DFT results

| crystal | space group | system | functional | result | experimental value |
|---|---|---|---|---|---|
| Bi3 Mg4 Rb1 | P4/mmm, tetragonal | - | DFT (PBEsol) | calculated minimum direct band gap 0.462 eV | - |
| Hf1 O4 Sn1 | P-421m, tetragonal | - | BLYP | calculated minimum direct band gap 2.151 eV | - |
| CuCNS | P63mc | +5.4% shear strain between [0001] and [1-100] | hybrid DFT (HSE06) | calculated minimum direct band gap 3.624 eV | CuCNS (rhombohedral beta-CuCNS, R3m): smallest direct gap = 3.84 eV (film, UV-vis absorption) |
| HfSSe | P3m1 | -4.5% biaxial strain in the (0001) plane | HSE06+D3(BJ) | calculated minimum direct band gap 1.897 eV | - |
| Ag2 Ba1 S4 Sn1 | I222, orthorhombic | - | r2SCAN+D3(BJ) | calculated minimum direct band gap 1.254 eV | - |
| Hg1 S1 Sn1 | P3m1, trigonal | - | DFT (r2SCAN) | calculated minimum direct band gap 0.985 eV | - |
| As2 Ir1 | P21/c, monoclinic | in the CoAs2 lattice | HSEsol | calculated minimum direct band gap 1.767 eV | - |
| H2 K1 Rb1 | R3m, rhombohedral | - | hybrid DFT (HSE06) | calculated minimum direct band gap 4.228 eV | - |
| Ag1 Au1 Se4 Si1 Zn1 | I-4, tetragonal | - | HISS+SOC | calculated minimum direct band gap 1.406 eV; hole conductivity effective mass (directional harmonic mean) 0.324 m₀; polycrystalline shear modulus in the Voigt-Reuss-Hill approximation 20.03 GPa; E_VRH 54.42 GPa; second-order elastic constant C11 80.58 GPa; second-order elastic constant C12 52.54 GPa | - |
| F | C2/m, monoclinic | external pressure of 3 GPa | DD-r2SCANH | calculated minimum direct band gap 10.53 eV | - |
| SrCa2F6 | P-31m | - | r2SCAN+D3(BJ) | calculated minimum direct band gap 7.483 eV | - |
| H6 Sn1 Sr1 | Fm-3m, cubic | - | DD-RSH-CAM | calculated minimum direct band gap 4.874 eV | - |
| 3C-SiC | F-43m, cubic | - | HSEsol | calculated minimum direct band gap 5.687 eV | smallest direct gap = 6.0 eV (3C, 298 K) |
| Ge2 O8 Si1 Zr1 | Immm, orthorhombic | external pressure of 5 GPa | r2SCAN+SOC | calculated minimum direct band gap 3.305 eV | - |
| HP-Bi2O3 | P31c, trigonal | +1.6% equibiaxial strain in (0001) | hybrid DFT (HSE06) | calculated minimum direct band gap 2.760 eV; energy difference ΔE with respect to the unstrained lattice 2.088 meV atom⁻¹; mean biaxial stress (tension positive) 1.284 GPa | unstrained Bi2O3 (β, tetragonal, P-421c): band gap = 2.58 eV |
| Ba2RhTaO6 | Fm-3m | - | hybrid DFT (HSE06) | calculated minimum direct band gap 3.097 eV; polycrystalline shear modulus in the Voigt-Reuss-Hill approximation 106.5 GPa; E_VRH 267.4 GPa; second-order elastic constant C11 355.2 GPa; second-order elastic constant C12 95.09 GPa; second-order elastic constant C44 93.20 GPa | - |